[HSE06] BaIn₂O₄ (P2₁/c, #14): ΔEf = -1.9 eV/atom
[HSE06+D3] lead metasilicate (PbSiO₃) (P2/c, #13): atomic volume = 15 A^3/atom [experimental value: volume = 14.79 Å³/atom (diffraction)]
[r²SCAN0] rock-salt barium telluride, on the r2SCAN+rVV10 structure: calculated band gap = 3.2 eV
[r²SCAN] pyrochlore silver antimonate: ΔEf = -1.2 eV/atom
[HSE06] molybdenum diiodide (MoI₂) (Cmce, #64) (remark: it relaxed far from the starting structure): Mo spin magnetic moment ms = 0.00 μ_B
[revTPSS] rock-salt RbF (Fm-3m): atomic volume = 23 A^3/atom [experimental value: volume = 22.43 Å³/atom (diffraction)]
[vdW-DF3-opt2] VMoO5 (P4/n): ΔEf = -2.3 eV/atom
[r²SCANh] CsCl-type YIr: Ir spin magnetic moment ms = 0.35 μ_B
[r²SCAN+D3] LiGaO2 (Pna21) (remark: of the electrons alone, at long wavelengths): refraction index = 1.76, birefringence = 0.0313 [experimental value: refractive index = 1.7477 (single crystal, at 500 nm, least principal value)]
[r²SCAN+D3] Nb3Au (Pm-3n): Nb spin magnetic moment ms = 0.11 μ_B
[r²SCAN+rVV10] SrIn₂As₂ (P6₃/mmc, #194): atomic volume = 28 A^3/atom
[r²SCAN+D4] chalcopyrite copper gallium sulfide: bulk modulus B = 89 GPa [experimental value: bulk modulus = 96 GPa]
[vdW-DF2] EuCdGeSe₄ (Ama2, #40): atomic volume = 30 A^3/atom
[MACE-MPA-0 (a learned potential that was trained on PBE), at its own relaxed structure and not DFT's] dicobalt silicide (Co₂Si) (Pnma, #62): ΔEf = -0.5 eV/atom [experimental value: formation enthalpy = -27.6 kcal/mol, or -0.399 eV/atom (Co2Si type, orthorhombic)]
[PBE] Mn₃Ta₂O₈ (I4₁/a, #88) (remark: in its own antiferromagnetic order): total magnetic moment per atom = 0.0 Bohr magnetons per atom
[LC-ωPBE] mercury indium selenide (HgIn₂Se₄) (I4̄, #82), on the r2SCAN+rVV10 structure: calculated band gap = 5.8 eV [experimental value: band gap = 1.45 eV]